First-principles data

AlAs2In5P4 in Cm by DFT-PBEsol -> lowest Γ-point phonon frequency excluding acoustic modes (imaginary reported as negative) 49.59 cm⁻¹
Li2AuGe in F-43m by DFT-PBEsol -> lowest Γ-point phonon frequency excluding acoustic modes (imaginary reported as negative) 128.4 cm⁻¹
lead zirconate titanate 50/50 in P4/mmm by MACE-MPA-0 (machine-learned potential) -> lowest Γ-point phonon frequency excluding acoustic modes (imaginary reported as negative) -214.6 cm⁻¹
zincblende cadmium(II) telluride in F-43m, +2% biaxial strain in the (111) plane by bond-order (force field) -> lowest Γ-point phonon frequency excluding acoustic modes (imaginary reported as negative) 178.6 cm⁻¹
HgPbSTe in R3m by MACE-MPA-0 (machine-learned potential) (remark: doubtful: it relaxed to a cell whose proportions differ from the given one's by over 8%) -> lowest Γ-point phonon frequency excluding acoustic modes (imaginary reported as negative) 29.50 cm⁻¹
In5GaN5Sb in P3m1 by PET-MAD-S 1.6 (machine-learned potential) -> lowest Γ-point phonon frequency excluding acoustic modes (imaginary reported as negative) 17.82 cm⁻¹
GeSi in Ama2, -1.6% uniaxial strain along [100] by DFT-PBEsol -> lowest Γ-point phonon frequency excluding acoustic modes (imaginary reported as negative) 62.59 cm⁻¹
GeHfO3 in Pm-3m by DFT-PBE -> lowest Γ-point phonon frequency excluding acoustic modes (imaginary reported as negative) -219.0 cm⁻¹
ClMn2P in P3m1 by PET-OMat-S (machine-learned potential) (remark: not the ground state; doubtful: it relaxed to a cell whose proportions differ from the given one's by over 8%) -> lowest Γ-point phonon frequency excluding acoustic modes (imaginary reported as negative) 67.64 cm⁻¹
HfNb2Se8Zr in P2/m by MACE-MPA-0 (machine-learned potential) -> lowest Γ-point phonon frequency excluding acoustic modes (imaginary reported as negative) 36.92 cm⁻¹
matlockite-type BaFBr in P4/nmm, +1.2% uniaxial strain along [110] by DFT-PBEsol -> lowest Γ-point phonon frequency excluding acoustic modes (imaginary reported as negative) 73.28 cm⁻¹, ε_∞ (isotropic average) 3.369, n_∞ (orientational average) 1.835 [experiment: unstrained BaFBr (P4/nmm): refractive index 1.724 (powder, at 589 nm, along c, grain immersion in white light)]
WMo2Si6 in C222, -4.5% uniaxial strain along [010] by PET-OMAD-S (machine-learned potential) -> lowest Γ-point phonon frequency excluding acoustic modes (imaginary reported as negative) 166.2 cm⁻¹
rubidium nickel trichloride in P6_3/mmc, -2.25% biaxial strain in the (0001) plane by SevenNet-l3i5 (machine-learned potential) -> lowest Γ-point phonon frequency excluding acoustic modes (imaginary reported as negative) 43.43 cm⁻¹
AsGa2P in P-4m2 by DFT-PBE -> lowest Γ-point phonon frequency excluding acoustic modes (imaginary reported as negative) 69.09 cm⁻¹
lanthanum(III) fluoride in Pnma, +1% uniaxial strain along [100] by DFT-PBE -> lowest Γ-point phonon frequency excluding acoustic modes (imaginary reported as negative) 74.12 cm⁻¹
AlGa4In3N8 in Pm by PET-OMat-S (machine-learned potential) -> lowest Γ-point phonon frequency excluding acoustic modes (imaginary reported as negative) 75.76 cm⁻¹
GaIn4N5 in Imm2 by PET-OMAD-S (machine-learned potential) -> lowest Γ-point phonon frequency excluding acoustic modes (imaginary reported as negative) 75.10 cm⁻¹
wurtzite CuCl in P63mc by DFT-PBE -> lowest Γ-point phonon frequency excluding acoustic modes (imaginary reported as negative) 35.15 cm⁻¹
Cd3PSb in Cmme by PET-OMAD-S (machine-learned potential) -> lowest Γ-point phonon frequency excluding acoustic modes (imaginary reported as negative) -51.15 cm⁻¹
vacancy-ordered double perovskite cesium hexaiodohafnate by PET-OMAD-S (machine-learned potential) -> lowest Γ-point phonon frequency excluding acoustic modes (imaginary reported as negative) 14.92 cm⁻¹
barium fluorogermanate in R-3m, +2.4% biaxial strain in the (0001) plane, other dimensions held by DFT-PBE -> lowest Γ-point phonon frequency excluding acoustic modes (imaginary reported as negative) 52.98 cm⁻¹
N4PSc5 in R-3m by DFT-PBE -> lowest Γ-point phonon frequency excluding acoustic modes (imaginary reported as negative) 110.4 cm⁻¹
AlInP2 in P-4m2, +1.6% biaxial strain in the (001) plane by DFT-r2SCAN -> lowest Γ-point phonon frequency excluding acoustic modes (imaginary reported as negative) 110.0 cm⁻¹
L12 TaIr3 in Pm-3m by DFT-PBE -> lowest Γ-point phonon frequency excluding acoustic modes (imaginary reported as negative) 121.3 cm⁻¹